DFT results

[revTPSS] spinel MgMn₂O₄ (space group I4₁/amd): formation energy = -2.02 eV/atom
[r2SCAN] TiW₇ (space group P4/mmm): formation energy = -0.07 eV/atom
[r2SCAN] YO (space group Fm-3m): formation energy = -2.99 eV/atom
[r2SCAN] Cd4OS3 (space group P-43m): formation energy = -0.85 eV/atom
[r2SCAN] Hf₂BN (space group Cmcm): formation energy = -1.34 eV/atom
[r2SCAN] CsCl-type TiRu, spin-paired calculation: formation energy = -0.84 eV/atom [observed: TiRu (Pm-3m): formation enthalpy = -154 kJ/mol (calorimetry)]
[r2SCAN] Bi₂Pt₂O₇ (space group Fd-3m): formation energy = -0.98 eV/atom
[r2SCAN] BeZnGe₂As₄ (space group I-4): formation energy = -0.23 eV/atom
[r2SCAN+rVV10] SiSe (space group Pnma): formation energy = 0.03 eV/atom
[r2SCAN] Sr₂NiNbO₆ (space group I4/m): formation energy = -2.68 eV/atom
[r2SCAN] Mn₃Co₄Al (space group Im-3m): formation energy = -0.23 eV/atom
[r2SCAN] Sc4Ga2O (space group I4/mmm): formation energy = -1.34 eV/atom
[r2SCAN] Ti₆InSb (space group Pm-3): formation energy = -0.32 eV/atom
[r2SCAN] Hf₃Rh₂C₂ (space group P-3m1): formation energy = -0.66 eV/atom
[r2SCAN] Sr₂CaO₃ (space group P-3m1): formation energy = -3.03 eV/atom
[r2SCAN] Ti2Sn3 (space group Cmce): formation energy = -0.30 eV/atom
[r2SCAN] CaLaGa₃ (space group Cmcm): formation energy = -0.71 eV/atom
[r2SCAN] Hf₂S (space group P6₃/mmc): formation energy = -1.17 eV/atom
[r2SCAN] TaGa (space group Cmcm): formation energy = -0.27 eV/atom
[r2SCAN] HfZr₅C₅ (space group C2/m): formation energy = -0.94 eV/atom
[r2SCAN] Sc₈ZrN₆ (space group R-3): formation energy = -1.73 eV/atom
[r2SCAN] LaAlGe (space group I4₁md): formation energy = -0.80 eV/atom
[r2SCAN+rVV10] Ta₂Te₃ (space group C2/m): formation energy = -0.42 eV/atom
[r2SCAN] Ag₂InGaSe₄ (space group I-4): formation energy = -0.54 eV/atom